Task: estimate the PBEsol result for EuH2 [No. 225] (remark: doubtful).
Answer: density of states within about 0.2 eV of the Fermi level 0.981 states/eV per atom and spin polarisation near the Fermi level 90.47 %

Q: What does MACE-MPA-0 (machine-learned potential) give for BaAu2PbO4 [No. 12] (+0.75% (001) biaxial strain)?
A: The volume is 20.2 Å³/atom.

Q: What does LDA give for NaLaVO4 [I4mm] (+5.4% shear strain between [001] and [100])?
A: The density of states within about 0.2 eV of the Fermi level is 0.503 states/eV per atom, the spin polarisation near the Fermi level is 83.40 % and the largest spin moment on one atom is 0.646 μB.

Task: estimate the r²SCAN result for ZnPtF6 [R-3] (-1% uniaxial strain along [11-20]) (remark: doubtful: the differences between the cells may be largely numerical noise or rounding).
Answer: calculated smallest direct gap 2.688 eV

Q: What does PBEsol give for double perovskite Ba2CaMoO6?
A: The volume is 14.5 Å³/atom.
When it is measured, the volume is 14.71 Å³/atom (diffraction).

Q: What does PBE0 give for anti-CdCl2-type Cs2O (at 1.5 GPa)?
A: The calculated smallest direct gap is 3.931 eV.
Measurements on Cs2O (R-3m) at ambient pressure find a smallest direct gap of 2.2 eV (powder, 4.2 K, optical absorption).

Task: estimate the PET-OMat-S (machine-learned potential) result for HfO2 [No. 137] (+2% [001] uniaxial strain, lateral dimensions fixed).
Answer: lowest optical phonon at the zone centre (negative if imaginary) 38.19 cm⁻¹

Task: estimate the GW (G0W0@PBE) result for ordered GeS0.5Se0.5 [No. 11] (-0.8% uniaxial deformation along [100]).
Answer: calculated band gap 1.17 eV
Experiment gives unstrained GeS0.5Se0.5 (alloy, Pnma) a band gap of 1.28 eV (optical absorption).

Q: What does PBE give for NaCl-type AlSb (remark: without LO-TO splitting)?
A: The highest zone-center phonon frequency is 161 cm-1.
Experimentally, AlSb (F-43m) has a highest zone-centre phonon of 319 cm⁻¹ (infrared reststrahlen reflectivity).

Task: estimate the PBE result for TiPt2NiSi4 [No. 6] (+2% [010] uniaxial strain, lateral dimensions fixed).
Answer: density of states within about 0.2 eV of the Fermi level 0.572 states/eV per atom, energy relative to the unstrained cell 3.216 meV/atom and uniaxial stress, positive in tension 3.515 GPa

Task: estimate the LDA result for Re2S4Cl5 [No. 1] (remark: doubtful).
Answer: hole mass (harmonic mean over directions) 4.244 m_e

Task: estimate the LDA result for Cd2AsBr [P-6m2] (on the lattice of Cd2AsI).
Answer: density of states within about 0.2 eV of the Fermi level 0.300 states/eV per atom and mean Fermi velocity 4.512 10⁵ m/s

Q: What does PBEsol give for TaO2F [No. 123] (-0.75% uniaxial deformation along [110])?
A: The lattice constant a is 3.858 Å, the lattice constant c is 4.063 Å, the density is 6.369 g/cm³, the mean distance to the nearest neighbour is 1.955 Å, the shortest distance from O to its first shell of neighbours is 1.929 Å and the longest distance from O to its first shell of neighbours is 1.929 Å.

Q: What does WC give for YAl2 [No. 227] (at 0.5 GPa)?
A: The density of states within about 0.2 eV of the Fermi level is 0.618 states/eV per atom.

Task: estimate the LDA result for FeAu2Ni [No. 123] (remark: not the ground state).
Answer: density of states within about 0.2 eV of the Fermi level 1.488 states/eV per atom, spin polarisation near the Fermi level -76.48 % and largest spin moment on one atom 2.820 μB

Task: estimate the PBE result for KO3Br [R3m] (+2.4% uniaxial strain along [1-100]).
Answer: volume 18.7 Å³/atom
Measurements on unstrained KO3Br (R3m) find a volume of 16.95 Å³/atom (diffraction).

Task: estimate the rigid-ion Morse (force field) result for ordered Mg0.75Zn0.25O [No. 123].
Answer: bulk modulus 173 GPa

Task: estimate the PBE result for Ir2RhAl3 [No. 123].
Answer: resistivity times mean free path, ρλ (along c) 24.53 10⁻¹⁶ Ω m², Poisson's ratio (Hill average) 0.289, longitudinal speed of sound in a polycrystal 5.606 km/s, transverse speed of sound in a polycrystal 3.056 km/s and elastic Debye temperature 424.7 K

Task: estimate the r²SCAN result for TiNbSi2 [No. 123].
Answer: volume 16.8 Å³/atom

Q: What does PBE give for HfNi2Si2 [I4/mmm] (at 6 GPa)?
A: The density of states within about 0.2 eV of the Fermi level is 0.519 states/eV per atom.

Task: estimate the PBE result for ordered WGe0.5Si1.5 [No. 74] (at 6 GPa).
Answer: longest distance from W to its first shell of neighbours 2.693 Å and change in volume -2.711 %

Q: What does LDA give for h-BN [P63/mmc] (remark: doubtful)?
A: The hole mass (harmonic mean over directions) is 0.921 m_e.

Task: estimate the PBEsol result for Zr3Ge3N8 [No. 146].
Answer: mean electron effective mass 1.62 m_e

Q: What does PBE give for Bi-IV?
A: The lattice constant a is 11.56 Å, the lattice constant b is 6.803 Å, the lattice constant c is 6.633 Å, the density is 10.64 g/cm³ and the mean distance to the nearest neighbour is 3.323 Å.
In the lab, Bi (Cmce) shows a = 4.53, c = 4.87 Å (film, 1 layer, 295 K, STM, on the paper's own axes). In the lab, Bi (rhombohedral, R-3m) shows a density of 9.8 g/cm³ (298 K).